First-principles data

B2 nickel monosilicide (Pm-3m)
functional: PW91
volume: 12 Å^3/atom
experiment: NiSi (Pnma): volume 12.10 Å³/atom (diffraction)

LiInCl4, isolated sheet
functional: PBE
E_vac − E_CBM: 4.6 eV

PbFe2ZrO6 (R3)
functional: PBE
largest on-site spin moment: 3.740 μB

FeCo2Ni (P-6m2)
functional: PBEsol
unit-cell parameter a: 2.454 Å
lattice parameter c: 8.086 Å
density ρ: 9.154 g/cm3
average nearest-neighbour interatomic distance: 2.450 Å

MoC (F-43m)
functional: PBE
density ρ: 6.962 g/cm3
average nearest-neighbour interatomic distance: 2.030 Å
unit-cell parameter a: 4.688 Å
average of the 4 shortest interatomic distances from the Mo site: 2.030 Å
experiment: MoC (hexagonal): density 8.8 g/cm³ (theoretical (fully dense), approximate)

AuInAsBr (P3m1)
functional: rSCAN
D(E) averaged from about 0.2 eV below to about 0.2 eV above EF: 0.451 states/eV per atom
average Fermi velocity: 3.632 10⁵ m/s

GeSi5C6 (P3m1), external pressure of 2 GPa
functional: PBE+D3(BJ)
computed Eg (direct): 3.124 eV

V3Se4 (C2/m), AFM stacking of FM (010) layers
functional: LAK
magnetization M: 0.0 μB/atom

GaAl3N4 (P3m1), -1.5% biaxial strain parallel to (0001)
functional: PBEsol
computed Eg (direct): 3.337 eV
experiment: Al0.75Ga0.25N (alloy, wurtzite, P63mc): band gap 5.25 eV (film, 300 K, deep-UV photoluminescence)

tantalum(IV) selenide (P6_3/mmc), (0001) biaxial strain, ε∥ = +1.5%, ε⊥ = 0
functional: PBE+D3(BJ)
average nearest-neighbour interatomic distance: 2.608 Å
minimum first-shell distance around Se: 2.608 Å
d_max from Se to its first coordination shell: 2.608 Å

ZrTi3O8 (P-4m2), -3.6% biaxial strain in the (110) plane
functional: r2SCAN
volume: 12 Å^3/atom

α-titanium
functional: AM05
D(E) averaged from about 0.2 eV below to about 0.2 eV above EF: 1.118 states/eV per atom
average Fermi velocity: 2.722 10⁵ m/s
G_Hill: 41.94 GPa
Young's modulus (Voigt–Reuss–Hill average): 112.6 GPa
energy relative to fcc: -58.33 meV per atom
Poisson's ratio (Voigt–Reuss–Hill average): 0.343
experiment: shear modulus 44 GPa (alpha, hcp, commercially pure), Young's modulus 106 GPa (99.8-99.9% pure), Poisson's ratio 0.34 (>99% purity)

Al4Se3S (P3m1), +0.8% biaxial strain parallel to (0001)
functional: PET-MAD-S 1.6+D3(BJ) (machine-learned potential)
volume: 24 Å^3/atom

In2GaYN4 (Cm)
functional: PBE
CBM effective mass: 0.09 m_0

PbCaZr2O6 (I-42m)
functional: MS2
hole eff. mass (directional harmonic avg.): 1.172 m_0

Hf3TiO8 (C222)
functional: GLLB-SC
computed E_gap: 5.5 eV